Computed values

L12 Ni3Sn | PBE | formation energy -0.17 eV per atom; vs measured: Ni3Sn (LT, P63/mmc): formation enthalpy = -99.6 kJ/mol (298 K, nominal composition Ni0.74Sn0.26, tin solution calorimetry)
NaBeP [P-6m2, no. 187] | r2SCAN | density 2.01 g/cm³ | energy above competing phases 22 meV/atom | cohesive energy 3.32 eV/atom
Ga2TeSe2 [I41md, no. 109] | HSEsol | calculated band gap 2.51 eV
Sn3Ir2Te3 [R-3] | r2SCAN | volume 26.1 Å³ per atom
ScMgAl4 [F-43m, no. 216] | r2SCAN | magnetic moment 0.00 μB per atom
cesium silver antimony chloride double perovskite | HSEsol | volume 29.7 Å³ per atom; vs measured: volume = 30.32 Å³/atom (213 K, diffraction)
Ba2MnBi2 [Ibam, no. 72] | r2SCAN | density 6.43 g/cm³ | energy above competing phases -29 meV/atom | cohesive energy 3.29 eV/atom
NbVO4 [I41] | r2SCAN+rVV10 | formation energy -2.85 eV per atom
NbRhBe [P-62m, no. 189] | r2SCAN | volume 13.2 Å³ per atom
1T-titanium ditelluride | r2SCAN | calculated band gap 0.00 eV; vs measured: band gap = 0 eV (metallic, no gap)
TiMn6Ga2Ge4 [P6/mmm] | r2SCAN | formation energy -0.20 eV per atom
NdTaO4 [Pnma] | r2SCAN+rVV10 | bulk modulus 130 GPa
Ag2PtBr6 [R-3, no. 148] | r2SCAN+rVV10 | magnetic moment 0.00 μB per atom
Lu2NiGe6 [Amm2, no. 38] | r2SCAN | formation energy -0.47 eV per atom
Fe5SiO8 [R3m] | r2SCAN+U | density 4.97 g/cm³ | energy above competing phases 34 meV/atom
K2Mn3P3 [Imm2, no. 44] | r2SCAN | formation energy -0.49 eV per atom